Computed values

| Formula | Space group | Case | Theory | Remark | B_0 [GPa] | measured |
|---|---|---|---|---|---|---|
| yttrium bismuth iron oxide (YBi₂FeO₆) | R3 | - | PET-OMat-S (machine-learned potential) | - | 91 | - |
| gamma-cuprous iodide | F4̄3m | - | PBE+U | - | 32 | bulk modulus = 35.5 GPa |
| zincblende gallium(III) nitride | F4̄3m | - | PBE+D3 | - | 177 | GaN (hexagonal, P63mc): bulk modulus = 210 GPa (Voigt average of measured single-crystal stiffnesses) |
| indium(III) phosphide (InP) | - | - | PBE+D3(BJ) | - | 65 | bulk modulus = 71.1 GPa (zincblende, single crystal, 300 K, from measured elastic constants, ultrasonic wave velocities) |
| hafnium titanium ruthenium nitride (HfTiRuN₃) | P3m1 | - | PET-OMAD-S (machine-learned potential) | - | 260 | - |
| beta-silicon nitride | - | starting from the P63/m structure | DFT (PBEsol) | - | 243 | bulk modulus = 234 GPa (β) |
| ZrTiO₂S₂ | Cmmm | - | MACE-MPA-0 (machine-learned potential) | - | 105 | - |
| manganese rhodium nitride (Mn₃RhN) | Pm3̄m | - | DFT (PBE) | doubtful: a missing or small moment may come from starting with too little spin, or none | 293 | - |
| GeSi₃ | P2/m | - | r2SCAN meta-GGA | - | 91 | - |
| L12 TiZn₃ | Pm3̄m | - | DFT (PBEsol) | - | 115 | - |
| zinc(II) oxide (ZnO) | - | - | MACE-MPA-0 (machine-learned potential) | - | 131 | bulk modulus = 142.4 GPa (wurtzite) |
| Zn₂HgSeTe₂ | P3m1 | - | SevenNet-0 (machine-learned potential) | - | 41 | - |
| Ru-Co-Zn compound Ru₂Co₃Zn₅ | P6̄m2 | - | SevenNet-0 (machine-learned potential) | - | 109 | - |
| scandium silver copper chloride (Sc₂AgCuCl₈) | P4̄ | - | SevenNet-l3i5 (machine-learned potential) | - | 5 | - |
| zirconium platinum nickel silicide (ZrPtNi₂Si₄) | Pm | - | SevenNet-l3i5 (machine-learned potential) | doubtful: it relaxed to a cell whose proportions differ from the given one's by over 8% | 149 | - |
| SnSi4C5 | P3m1 | - | DFT (PBE) | - | 188 | - |
| molybdenum (Mo) | - | - | MS2 | - | 278 | bulk modulus = 261 GPa (bcc) |
| Y₃Si₂F | P4̄m2 | - | PET-MAD-S 1.6 (machine-learned potential) | - | 70 | - |
| TiSiC₂ | P4̄m2 | - | MACE-MPA-0 (machine-learned potential) | - | 159 | - |
| scandium mononitride (ScN) | Fm3̄m | at the lattice parameters of InN | PET-OMat-S (machine-learned potential) | - | 112 | ScN (Fm-3m): bulk modulus = 221 GPa (powder, synchrotron XRD in a diamond anvil cell to 53.9 GPa) |
| SiGe | F4̄3m | at the lattice parameters of SiSn | MACE-MPA-0 (machine-learned potential) | - | 25 | - |
| AsP | Cmc2₁ | - | DFT-LDA | - | 46 | - |
| Au-In compound AuIn₂ | P3̄m1 | - | r2SCAN meta-GGA | - | 47 | - |
| Ag2Y | Fd-3m | on the lattice of Li2Y | DFT-LDA | - | 61 | - |
| platinum diarsenide (PtAs₂) | P3̄m1 | starting from the P31m structure | PBE+D3(BJ) | - | 101 | PtAs2 (cubic pyrite, Pa-3): bulk modulus = 224 GPa (powder, synchrotron X-ray diffraction in diamond anvil cell) |
| In₂AlP₂As | P3m1 | - | MACE-MPA-0 (machine-learned potential) | - | 72 | - |
| Sn3C2Ge | P3m1 | - | MACE-MPA-0 (machine-learned potential) | - | 81 | - |
| Ga2InSb3 | P3m1 | - | PET-MAD-S 1.6 (machine-learned potential) | - | 45 | - |
| cadmium mercury telluride (CdHg₄Te₅) | Imm2 | - | Stillinger-Weber (force field) | - | 42 | - |
| SbNbSe₄ | Cmmm | - | SevenNet-0 (machine-learned potential) | - | 56 | - |
| Co-Cu-Al compound CoCu₃Al₈ | C2 | - | MACE-MPA-0 (machine-learned potential) | - | 111 | - |
| Al₃NAsSb | P3m1 | - | DFT (PBEsol) | doubtful: the cell is unstable against strain in DFT | 67 | - |